{"compound": "WMoS₃Se", "space_group": "Cm", "system": "nanosheet, 1 layer thick", "method": "r2SCAN+D3(BJ)", "electron effective mass m* [mₑ]": 0.40}
{"compound": "Mg₂CdO₃", "space_group": "C2/m", "system": "P incorporated on the O sublattice (next to 2 Cd and 4 Mg), 5.56% P doping", "method": "DFT (PBEsol)", "total spin moment ms of the cell [μ_B]": 1, "maximum local spin moment [μ_B]": 0.236}
{"compound": "ordered Sc₀.₅Al₀.₅N", "space_group": "R3̄m", "system": "Ge incorporated on the Al sublattice, site fraction 1/7", "method": "PW91", "remark": "doubtful: it includes the strain energy of another functional's geometry", "substitution energy E_sub [eV]": 3.87}
{"compound": "GeSi2", "space_group": "P3m1", "method": "r2SCAN meta-GGA", "a-axis length [Å]": 3.898, "c [Å]": 9.523}
{"compound": "TaN(101̄0) surface", "space_group": "P6̄2m", "system": "16.3 Å slab", "method": "revPBE", "remark": "doubtful: it includes the strain energy of another functional's geometry", "surface energy γ [J m-2]": 2.56}
{"compound": "B20 RuGe(001) surface", "space_group": "P2₁3", "system": "7.3 Å slab", "method": "DFT (PBE)", "WF [eV]": 4.61}
{"compound": "ε-InSe", "system": "nanosheet, 2L", "experimental value": "InSe (layered, R3m): electron affinity = 4.45 eV (few layers)", "method": "r2SCAN meta-GGA", "electron affinity [eV]": 4.48}
{"compound": "CdO", "space_group": "Fm-3m", "experimental value": "Debye temperature = 415 K (cubic)", "method": "DFT (PBE)", "VRH Poisson's ratio": 0.341, "polycrystalline longitudinal sound velocity [km/s]": 4.887, "speed of sound (shear waves, polycrystal) [km/s]": 2.398, "θD from elastic constants [K]": 335.3}
{"compound": "Ga₂AlAsSb₂", "space_group": "Imm2", "method": "PBE+D3(BJ)", "remark": "doubtful: it includes the strain energy of another functional's geometry", "formation energy [eV atom⁻¹]": -0.16}
{"compound": "TaV₂N₃", "space_group": "P6̄m2", "system": "O incorporated on the N sublattice (next to 6 V), 8.33% O doping", "method": "DFT (PBEsol)", "DOS within ~0.4 eV of EF [states/eV per atom]": 0.155}
{"compound": "Sb₃GaSe₄Te₂", "space_group": "Cm", "system": "nanosheet, 2L", "method": "DFT-LDA", "remark": "doubtful", "valence band maximum below the vacuum level [eV]": 4.99}
{"compound": "Bi₅SbSeTe₈", "space_group": "Cm", "system": "nanosheet, 2L", "method": "r2SCAN+D4", "remark": "doubtful", "valence band maximum below the vacuum level [eV]": 5.10}
{"compound": "B₅N₃As₂", "space_group": "R3m", "system": "neutral N monovacancy (site 3 of 3), relative to the pure elements, supercell of 40 atoms", "method": "rSCAN", "remark": "doubtful: it includes the strain energy of another functional's geometry", "formation energy E_f [eV]": 1.06}
{"compound": "NiAl₂(001) surface", "space_group": "Immm", "system": "8.0 Å slab", "method": "DFT (PBEsol)", "surface energy γ [J m-2]": 1.68}
{"compound": "ordered WS₁.₅Se₀.₅", "space_group": "Pm", "system": "nanosheet, 1 layer thick", "method": "rev-vdW-DF2", "electron affinity [eV]": 3.91}
{"compound": "SnCu", "system": "(10-10) film, about 7 Å thick, with Au for the outermost Sn", "method": "PW91", "theoretical band gap Eg [eV]": 0.00}
{"compound": "CdGe₂I₆", "space_group": "P3̄m1", "system": "In incorporated on the Ge sublattice, site fraction 1/8", "method": "DFT (PBEsol)", "remark": "doubtful: the moment doesn't fit the electron count, so bands are partly filled on this k-mesh", "total spin moment ms of the cell [μ_B]": 0.553, "maximum local spin moment [μ_B]": 0.114}
{"compound": "Al₂CO(112̄0) surface", "space_group": "P6̄m2", "system": "5.2 Å slab", "method": "r2SCAN meta-GGA", "remark": "doubtful: it includes the strain energy of another functional's geometry", "surface energy γ [J m-2]": 1.48}
{"compound": "LuAlO₃", "space_group": "R3c", "method": "DFT-LDA", "electron effective mass m* [mₑ]": 0.37}
{"compound": "ordered Cd₀.₅Hg₀.₅S(112̄0) surface", "space_group": "R3m", "system": "6.2 Å slab", "method": "DFT (PBEsol)", "surface energy γ [J m-2]": 0.37}
{"compound": "ordered Sn₀.₁Ge₀.₂Si₀.₇", "space_group": "P1", "method": "DFT (PBE)", "orientationally averaged effective hole mass (harmonic average) [mₑ]": 0.183}
{"compound": "ordered Hf₀.₅Zr₀.₅O₂(010) surface", "space_group": "Pmmn", "system": "8.9 Å slab", "method": "PBE0@PBE", "theoretical smallest direct gap [eV]": 5.707}
{"compound": "Zn2SSe", "space_group": "P63mc", "system": "(10-10) surface, 16.8 Å film", "method": "DFT-LDA", "valence band maximum below the vacuum level [eV]": 5.73}
{"compound": "TiPdSi₂(100) surface", "space_group": "Pmn2₁", "system": "7.8 Å slab", "method": "PET-MAD-S 1.6 (machine-learned potential)", "surface energy γ [J m-2]": 1.41}
{"compound": "ordered CdS₀.₅Se₀.₅(100) surface", "space_group": "Pmn2₁", "system": "8.3 Å slab", "method": "HSE06@PBE", "valence band maximum below the vacuum level [eV]": 6.52}
{"compound": "LuPtSn", "space_group": "P6̄2m", "method": "LDA (VWN)", "DOS within ~0.4 eV of EF [states/eV per atom]": 0.354}
{"compound": "TaWMo₂(010) surface", "space_group": "Cmm2", "system": "4.6 Å slab", "method": "DFT (PBE)", "WF [eV]": 4.54}
{"compound": "PtS₂", "space_group": "P3̄m1", "system": "nanosheet, 2L", "method": "MS2", "remark": "doubtful", "electron effective mass m* [mₑ]": 0.38}
{"compound": "sinoite (Si₂N₂O)", "system": "(110)-oriented surface, 14.1 Å slab", "method": "MACE-MPA-0 (machine-learned potential)", "surface energy γ [J m-2]": 1.80}
{"compound": "Y2C electride", "space_group": "R-3m", "experimental value": "volume = 22.71 Å³/atom (diffraction)", "method": "DFT-LDA", "V/N [Å^3/atom]": 21.5}
{"compound": "Ta₂TiVC₄(010) surface", "space_group": "C2/m", "system": "4.6 Å slab", "method": "DFT (PBEsol)", "surface energy γ [J m-2]": 3.80}
{"compound": "Na6ZnS4", "space_group": "P63mc", "experimental value": "band gap = 3.47 eV (diffuse reflectance)", "method": "HSE06@PBE", "theoretical band gap Eg [eV]": 3.23}